Computed values

Q: What does DFT (PBEsol) give for rock-salt ZrN (remark: doubtful)?
A: The mean distance to the nearest neighbour is 2.277 Å and the mean distance from the Zr site to its 6 nearest neighbours is 2.277 Å.

Task: estimate the r2SCAN+rVV10 result for CsBiF6 (space group No. 148) (-1% biaxial strain in the (0001) plane).
Answer: calculated smallest direct gap 3.427 eV

Q: What does MACE-MPA-0 (machine-learned potential) give for Al3As2Sb (space group No. 156)?
A: The shear modulus (Hill average) is 29.27 GPa, the Young's modulus (Hill average) is 76.67 GPa, the elastic constant C11 is 111.2 GPa, the elastic constant C12 is 45.43 GPa, the elastic constant C13 is 41.94 GPa and the elastic constant C33 is 123.8 GPa.

Task: estimate the DFT (PBE) result for Ni2CoPd (space group No. 123).
Answer: lowest optical phonon at the zone centre (negative if imaginary) 115.8 cm⁻¹

Q: What does vdW-DF2 give for Pd9Al2Ge (space group No. 164) (remark: doubtful)?
A: The density of states within about 0.4 eV of the Fermi level is 0.571 states/eV per atom.

Task: estimate the DFT (PBE) result for Ta5N6 (space group No. 193) (-0.5% uniaxial strain along [11-20]).
Answer: mean transverse strain 0.127 %

Q: What does DFT (PBE) give for rhombohedral GeSe?
A: The bulk modulus is 36 GPa.
Measurements on GeSe (Pnma) find a bulk modulus of 37.9 GPa.

Task: estimate the DFT-LDA result for AgCuSnSe3 (space group No. 8) (remark: doubtful).
Answer: density of states within about 0.2 eV of the Fermi level 0.096 states/eV per atom